DFT results

crystal & symmetry & method & remark & heat of formation [eV atom⁻¹] & expt. \\
\hline
Al$_4$CO$_4$ & Cmc2$_1$ & hybrid DFT (HSE06) & - & -2.4 & formation enthalpy = -2303 kJ/mol (powder, 298.15 K, vapour pressure measurements) \\
Ti$_2$NbCo$_3$ & Imma & PET-OMat-S (machine-learned potential) & - & -0.3 & - \\
NiGa$_2$Al & Cmcm & PET-OMat-S (machine-learned potential) & - & -0.3 & - \\
Mo5Ir4Rh & P4/mmm & DFT (r2SCAN) & - & -0.3 & - \\
YbPdPt$_4$ & Cmmm & LAK & doubtful: it includes the strain energy of another functional's geometry & -0.6 & - \\
Rb2NiBi2 & Cmcm & DFT (r2SCAN) & - & -0.3 & - \\
HfTaGe & I4/mmm & DFT (r2SCAN) & - & -0.6 & - \\
TiZnBi & I4/mmm & hybrid DFT (HSE06) & doubtful: it includes the strain energy of another functional's geometry & -0.2 & - \\
Fe2Co4Pd3Pt3 & Cm & SevenNet-l3i5 (machine-learned potential) & - & 0.0 & - \\
SiC$_2$N$_4$ & Pn$\bar{3}$m & PET-MAD-S 1.6 (machine-learned potential) & - & -0.3 & - \\
Pt$_6$Ga$_8$Ge & R$\bar{3}$ & r²SCAN+SOC & doubtful: it includes the strain energy of another functional's geometry & -0.6 & - \\
CsGaCl3 & P-1 & SevenNet-l3i5 (machine-learned potential) & - & -1.6 & - \\